First-principles data

orthorhombic Hf4TiMo (space group Amm2) by DFT-PBEsol => near-Fermi-level density of states (DOS, window half-width ≈ 0.2 eV) 1.236 states/eV per atom
monoclinic V2W2C3 (space group C2/m) by mBEEF => theoretical bandgap 0.00 eV
tetragonal ScSF (space group P4/nmm) by DFT (r2SCAN) => elastic constant C33 207.2 GPa, elastic constant C44 59.13 GPa, Poisson's ratio (Voigt–Reuss–Hill average) 0.284, longitudinal sound speed in the polycrystalline material 7.428 km s⁻¹, transverse sound velocity vt of the polycrystalline aggregate 4.079 km s⁻¹, θD from elastic constants 565.2 K
trigonal Hf4ZrS9Se (space group P3m1) by rev-vdW-DF2 => reciprocal of the direction-averaged inverse hole effective mass 0.302 m₀
triclinic Cd2Mn2SSe3 (space group P1), +1.2% uniaxial strain along [001] by TPSS => me* 0.20 m₀
CmSe2 (space group P4/nmm) by HISS => maximum site-projected spin moment 6.849 μ_B
rhombohedral CaS2C2O6F6 (space group R-3), -2.4% biaxial strain in the (0001) plane by r²SCAN+D3(BJ) (remark: doubtful: the pseudopotential, basis or grid may have caused an error) => lattice parameter a 5.114 Å, c 31.59 Å, theoretical density 2.355 g/cm^3 [lab value: unstrained CaS2C2O6F6 (R-3): a = 5.605 Å (synchrotron X-ray powder diffraction)]
monoclinic Sc2TlInSe4 (space group P2/m) by DFT-PBEsol => average volume per atom 24.7 Å^3/atom